Simulation summary

Ba2O6SnTi (#123) was studied in PBE (remark: doubtful), where its theoretical band gap equals 1.8 eV.

In the lab, Fe3Al (Fm-3m) shows a band gap of 0 eV (metallic, no gap). Within LDA, Fe3Al (Fm-3m) is found to have a theoretical band gap of 0.0 eV.

In experiments on GeMgN2 (Pna21), the band gap is 4.28 eV (film, optical transmittance). orthorhombic GeMgN2 (100) (#33) (8.2 Å thick) was studied in LDA, where its theoretical band gap equals 1.4 eV.

Within PBE, Ge2N4Si (#122) is found to have a theoretical band gap of 2.4 eV.

Within HSE06@PBE, CuAu-ordered Ga0.5Al0.5As (#115) is found to have a theoretical band gap of 1.8 eV.

Within PBE0@PBE, the (010) surface of Cd2ZnSeTe2 (Imm2) (4.4 Å film) is found to have a theoretical band gap of 3.0 eV.

Experiment gives bulk N4Si3 (amorphous) a band gap of 5.0 eV (approximate value). Within PBE+D3(BJ), β-N4Si3 (0001) (#176) (5.9 Å thick) is found to have a theoretical band gap of 2.2 eV.

Within PBEsol, AlLiS2 (#156) is found to have a theoretical band gap of 1.4 eV.

Within PBE+D3(BJ), Ag2CdLi (110) (#225) (4.6 Å thick) is found to have a theoretical band gap of 0.0 eV.

Within PBEsol, CoIrNi2Si4Ti4 (#6) is found to have a theoretical band gap of 0.0 eV.

C3CaCd2N6 (010) (#12) (10.7 Å thick) was studied in PBE0@PBE, where its theoretical band gap equals 4.5 eV.

A nanosheet of AsBrZr (#156) (2 layers thick) was studied in PBE+D3(BJ), where its theoretical band gap equals 1.0 eV.

When bulk ClNa (Fm-3m) is measured, the band gap is 8.9 eV. The (001) surface plane of halite (ClNa) (8.4 Å thick) was studied in HSE06@PBE, where its theoretical band gap equals 6.3 eV.

Within PBEsol, the (001) surface of Fe4Co (C2/c) (8.8 Å film) (remark: doubtful) is found to have a theoretical band gap of 0.0 eV.

Within HSE06, BaHfO6SnSr (#82) is found to have a theoretical band gap of 5.8 eV.

A nanosheet of ClRe3S4 (#2) (2 layers thick) was studied in LDA, where its theoretical band gap equals 1.3 eV.

Within HSE06@PBE, a (0001) surface slab of O2Si (thickness t ≈ 7 Å) is found to have a theoretical band gap of 5.4 eV.

Within PW91, a (100) surface slab of In3ScTe4 (thickness t ≈ 8 Å) is found to have a theoretical band gap of 0.6 eV.

Within LDA, GeSiTi (010) (#15) (16.7 Å thick) is found to have a theoretical band gap of 0.0 eV.

Within r²SCAN, AlBN2 (010) (#8) (6.7 Å thick) is found to have a theoretical band gap of 2.5 eV.

Within PBE+D2, AlGaInO6Y (#146) is found to have a theoretical band gap of 3.1 eV.

ordered GaAlSi0.5Ge0.5O5 (#1) was studied in r²SCAN, where its theoretical band gap equals 4.3 eV.

KNaO3Te (#143) was studied in HSE06@PBE, where its theoretical band gap equals 4.7 eV.

Within PBE0@PBE, BiSeTeTl (11-20) (#160) (6.5 Å thick) is found to have a theoretical band gap of 1.3 eV.